DFT results

Q: What does r2SCAN+rVV10 give for WC-type NbN in P-6m2?
A: The V/N is 11.0 Å^3/atom.
Experimentally, it has a volume of 10.44 Å³/atom (diffraction).

Task: estimate the DFT-LDA result for the mercury manganese telluride HgMnTe₂ in P4̄m2 (under biaxial strain of +0.75% in the (001) plane).
Answer: total magnetic moment per atom 0.00 μB per atom

Task: estimate the optB88-vdW result for the barium tantalum osmium oxide Ba₂TaOsO₆ in P4/mmm.
Answer: theoretical band gap 0.00 eV

Q: What does MACE-MPA-0 (machine-learned potential) give for ordered PtGe₀.₂₅Si₀.₇₅ in Pm (-0.5% [010] uniaxial strain)?
A: The V/N is 15.5 Å^3/atom.

Task: estimate the HSE06@PBE result for the magnesium zinc sulfide Mg₅ZnS₆ in C2/m (-1% [100] uniaxial strain).
Answer: theoretical band gap 2.83 eV

Q: What does DFT (PBEsol) give for mohite (dicopper tin trisulfide) (under biaxial strain of +0.8% in the (100) plane)?
A: The d_max from Sn to its first coordination shell is 2.527 Å and the (100) out-of-plane strain is -0.599 %.

Q: What does MACE-MPA-0 (machine-learned potential) give for the barium ruthenium niobium oxide Ba₂RuNbO₆ in P4/mmm?
A: The bulk elastic modulus is 155 GPa.

Q: What does DFT (r2SCAN) give for intermetallic Ti₂CuAl in P4/mmm (under +1.8% shear between [001] and [110])?
A: The average distance from each atom to its closest neighbor is 2.709 Å, the shortest Ti nearest-neighbour distance is 2.653 Å and the d_max from Ti to its first coordination shell is 2.856 Å.

Q: What does DFT (r2SCAN) give for Pt2Si3C3Sn2 in P3m1 (-2.4% biaxial strain in the (11-20) plane)?
A: The density of electronic states g(E) within roughly 0.2 eV on either side of the Fermi level is 0.206 states/eV per atom.

Task: estimate the SevenNet-l3i5 (machine-learned potential) result for MnAuP in P-62m (remark: doubtful: it relaxed to a cell whose proportions differ from the given one's by over 8%).
Answer: lowest zone-centre optic mode frequency (negative when imaginary) -166.5 cm⁻¹

Task: estimate the PET-OMAD-S (machine-learned potential) result for Mg₃Se₂S in Imm2.
Answer: Hill shear modulus 12.95 GPa, Hill-averaged Young's modulus 35.69 GPa, Poisson's ratio from the Hill-averaged bulk and shear moduli 0.378, longitudinal sound velocity vl (polycrystalline) 4.757 km/s, polycrystalline transverse sound velocity 2.104 km/s and Debye temperature ΘD from the average sound velocity 242.2 K

Q: What does PET-OMAD-S (machine-learned potential) give for Ta2C3 in Pnma?
A: The E_form is -0.20 eV per atom.

Q: What does DFT-LDA give for ordered In₀.₅Ga₁.₅O₃ in Cm?
A: The V/N is 11.2 Å^3/atom.

Q: What does DFT (PBE) give for the silver bismuth oxide AgBiO₂ in Pmc2₁?
A: The V/N is 16.8 Å^3/atom.

Task: estimate the DFT (PBE) result for Mo2Ru in Fm-3m.
Answer: V/N 17.8 Å^3/atom

Q: What does DFT-LDA give for the iridium cobalt platinum silicide IrCoPtSi₆ in P3m1 (at 4.5 GPa)?
A: The density of electronic states g(E) within roughly 0.2 eV on either side of the Fermi level is 0.252 states/eV per atom.